DFT results

formula  symmetry  system  method  remark  result  measured
KLaZr2O6  Imm2, no. 44  -  PBEsol  without LO-TO splitting  top zone-centre optical mode 779 cm⁻¹  -
BaMgCu  P4/nmm  on the lattice of BaMgAu  WC  doubtful: it relaxed to a cell whose proportions differ from the given one's by over 8%  minimum optical phonon frequency ω_min at the Γ point (imaginary modes negative) 60.35 cm⁻¹  -
Cu2Au2Ag  C2/c, no. 15  biaxially strained by +0.75% in the (001) plane  PBEsol  -  electronic density of states near the Fermi level (within about 0.2 eV) 0.278 states/eV per atom; strain energy 1.056 meV atom⁻¹; average in-plane stress (σ_xx + σ_yy)/2 (tensile > 0) 1.460 GPa  -
ScAlGa  Cmcm, no. 63  -  HSE06  -  formation energy per atom -0.55 eV per atom  -
Cr2AlGaS6  Cm, no. 8  -  rVV10  -  net magnetic moment μ 0.60 μB/atom  -
AuGaTe2  I-42d, no. 122  +2.4% strain applied along the [110] axis  HSE06  -  strain energy 2.965 meV atom⁻¹; uniaxial stress (+ tensile, − compressive) 1.311 GPa  -
Sr2HfZrO6  Pm, no. 6  -  r2SCAN+rVV10  -  cell volume per atom 18.3 Å3/atom  -
SrLaCu2As2  P-3m1, no. 164  -  SCAN  doubtful: it includes the strain energy of another functional's geometry  formation energy per atom -0.98 eV per atom  -
ordered Ba0.5Sr1.5Zn  P4mm, no. 99  -  r2SCAN+SOC  -  formation energy per atom -0.14 eV per atom  -
In6NP4As  P3m1, no. 156  P = 0.5 GPa  r2SCAN  without LO-TO splitting  top zone-centre optical mode 505 cm⁻¹  -
DyRuSi3  I4mm  -  LDA+U  -  spin polarization near the Fermi level -7.51 %; maximum local spin moment 4.942 μB  -
CsCl-type IrGa  Pm-3m  -  PBEsol  -  cell volume per atom 13.8 Å3/atom  volume 13.55 Å³/atom (diffraction)
In3Al2As3Sb2  R3m  +3% biaxial strain in the (10-10) plane  r2SCAN  -  a-axis lattice constant 4.298 Å; c 54.80 Å; crystal density 4.808 g/cm^3; average distance from each atom to its closest neighbor 2.628 Å; minimum first-shell distance around As 2.501 Å; maximum distance from As to its first-shell neighbors 2.714 Å  -
K3ScCl6  R-3, no. 148  +1.6% strain applied along the [0001] axis  PBEsol  -  minimum optical phonon frequency ω_min at the Γ point (imaginary modes negative) 56.22 cm⁻¹  -
InAu2Bi  Pm, no. 6  P = 8 GPa  HSE06  doubtful: it relaxed to a cell whose proportions differ from the given one's by over 8%  electronic density of states near the Fermi level (within about 0.2 eV) 0.319 states/eV per atom; mean carrier speed at the Fermi energy 10.26 10⁵ m/s  -
LiBiS2  R-3m  -  r2SCAN  -  calculated energy band gap 1.76 eV  -
MgMo2Pt3  P4/mmm, no. 123  -  r2SCAN+SOC  -  cell volume per atom 15.2 Å3/atom  -
CuHg2AlTeS3  P1, no. 1  -  HSE06  -  electron effective mass m* 0.14 m_0  -
TaAgAl  Imma, no. 74  -  HSE06  -  calculated energy band gap 0.00 eV  -
ScGaAl2N4  P2/m, no. 10  -  WC  -  direction-averaged hole mass m_h (harmonic mean) 0.513 m_0  -
PdNi2AgSn2  Cmmm  -  r2SCAN  -  a-axis lattice constant 5.480 Å; b 9.291 Å; c 4.202 Å; crystal density 8.835 g/cm^3; average distance from each atom to its closest neighbor 2.624 Å; minimum first-shell distance around Pd 2.686 Å  -
BeZn2SeTe2  P3m1, no. 156  -  PBEsol  doubtful  static dielectric constant 10.4  -
La2Au4Zn2GaSn  C222, no. 21  -  AM05  -  calculated energy band gap 0.00 eV  -
Ga4GeSb2Te  I-42m, no. 121  -  LC-ωPBE  -  calculated minimum direct energy gap 4.875 eV  -
SrNiPtZn2  Cmcm, no. 63  -  r2SCAN  -  minimum optical phonon frequency ω_min at the Γ point (imaginary modes negative) 49.37 cm⁻¹  -
ScZrSi2As2  P4mm, no. 99  -  optB86b-vdW  -  electronic density of states near the Fermi level (within about 0.2 eV) 0.520 states/eV per atom  -
LN-type ZnTiO3  -  +1.6% strain along [1-100], no Poisson relaxation  r2SCAN  -  static dielectric constant 35.4  unstrained ZnTiO3 (R-3): static permittivity 19 (ceramic, at 10 GHz)
TiAlSi  Cmcm  -  LDA  -  electronic density of states near the Fermi level (within about 0.2 eV) 0.453 states/eV per atom  -
PtAl5  C2/m  -  optB86b-vdW  -  electronic density of states near the Fermi level (within about 0.2 eV) 0.335 states/eV per atom  -
MnPd2In  Fm-3m, no. 225  biaxially strained by +1.5% in the (001) plane  SOGGA  -  cell volume per atom 15.5 Å3/atom  -
CsLiMnTe2  I-4m2, no. 119  -  PBEsol  not the ground state  electron effective mass m* 1.23 m_0  -
ordered Mg0.75Hg0.25Te  P-43m, no. 215  +3% strain applied along the [001] axis  AM05  without LO-TO splitting  top zone-centre optical mode 281 cm⁻¹  -